Simulation summary

* GeSiN2O (space group Cc): DFT (PBE) atomic volume 13.2 Å^3/atom
* Co2BaAs2 (space group I4/mmm): CHGNet 0.3.0 (machine-learned potential) atomic volume 19.9 Å^3/atom
* ordered MgGe0.5Si0.5N2 (space group Pc): DFT (PBEsol) atomic volume 11.2 Å^3/atom
* BiSbTe3 (space group C2/m): PBE+D3(BJ) atomic volume 32.6 Å^3/atom
* Li (space group Cmcm): DFT (PBEsol) atomic volume 20.2 Å^3/atom; vs expt.: Li (Im-3m): volume = 21.63 Å³/atom (293 K, diffraction)
* InGaNAs (space group P3m1): DFT (PBE) atomic volume 19.7 Å^3/atom
* Pb5Sn3S2Se2Te4 (space group P1): MACE-MPA-0 (machine-learned potential) atomic volume 31.5 Å^3/atom
* CrMoSi4 (space group C2/m): MACE-MPA-0 (machine-learned potential) atomic volume 12.9 Å^3/atom
* TiTa (space group Pm-3m): MACE-MPA-0 (machine-learned potential) atomic volume 17.4 Å^3/atom
* Pt12Pd2Au (space group C2/m): DFT (PBEsol) atomic volume 15.0 Å^3/atom
* WNa2O4 (space group Fd-3m): DFT (PBEsol) atomic volume 13.5 Å^3/atom; vs expt.: volume = 13.59 Å³/atom (298 K, diffraction)
* quartz-type GeO2: rigid-ion Morse (force field) atomic volume 16.6 Å^3/atom; vs expt.: volume = 13.53 Å³/atom (diffraction)
* PbMgCSe (space group R3m): PET-OMat-S (machine-learned potential) atomic volume 23.6 Å^3/atom
* SnTiSSe3 (space group Pm): rev-vdW-DF2 atomic volume 23.5 Å^3/atom
* zinc-blende GaP (space group F-43m): PET-OMAD-S (machine-learned potential) atomic volume 20.1 Å^3/atom; vs expt.: volume = 20.24 Å³/atom (diffraction)
* Ni6As2P (space group P-6): DFT (PBEsol) atomic volume 11.7 Å^3/atom
* Fe2LaBaO6 (space group Fm-3m): r2SCAN meta-GGA (remark: doubtful) atomic volume 12.0 Å^3/atom
* NbTaTiSi6 (space group P2): r2SCAN meta-GGA atomic volume 14.3 Å^3/atom
* IrO2 (space group P4_2/mnm): r²SCAN+D3(BJ) atomic volume 10.5 Å^3/atom; vs expt.: volume = 10.68 Å³/atom (diffraction)
* ordered NiGe0.625Si0.375 (space group Pm): SevenNet-0 (machine-learned potential) atomic volume 13.1 Å^3/atom
* zinc blende CdO: DFT-LDA atomic volume 15.8 Å^3/atom; vs expt.: CdO (Fm-3m): volume = 12.95 Å³/atom (diffraction)
* TaPO5 (space group P4/nmm): DFT (PBE) atomic volume 12.3 Å^3/atom; vs expt.: TaPO5 (P21/c): volume = 14.08 Å³/atom (diffraction)
* Al2CS (space group R3m): PET-MAD-S 1.6 (machine-learned potential) atomic volume 15.3 Å^3/atom
* gamma-Ge3N4 (space group Fd-3m): PET-OMat-S+D3(BJ) (machine-learned potential) atomic volume 10.0 Å^3/atom
* Si2COS (space group Cc): DFT (PBE) atomic volume 16.2 Å^3/atom
* antifluorite Mg2Ge: DFT (PBE) atomic volume 23.0 Å^3/atom
* rock salt NaF: SevenNet-0+D3(BJ) (machine-learned potential) atomic volume 12.4 Å^3/atom; vs expt.: volume = 12.44 Å³/atom (303 K, diffraction)
* Si4Ge3C (space group P-43m): GFN1-xTB (tight binding) atomic volume 19.5 Å^3/atom
* Ga5AlAs4Sb2 (space group P1): PET-OMat-S (machine-learned potential) atomic volume 25.7 Å^3/atom
* Sn2ZrGeO8 (space group I-4): rigid-ion Morse (force field) atomic volume 11.0 Å^3/atom
* WNb3O8 (space group C2/m): DFT (PBE) atomic volume 11.8 Å^3/atom
* Zn3SSeTe (space group P3m1): Stillinger-Weber (force field) atomic volume 23.9 Å^3/atom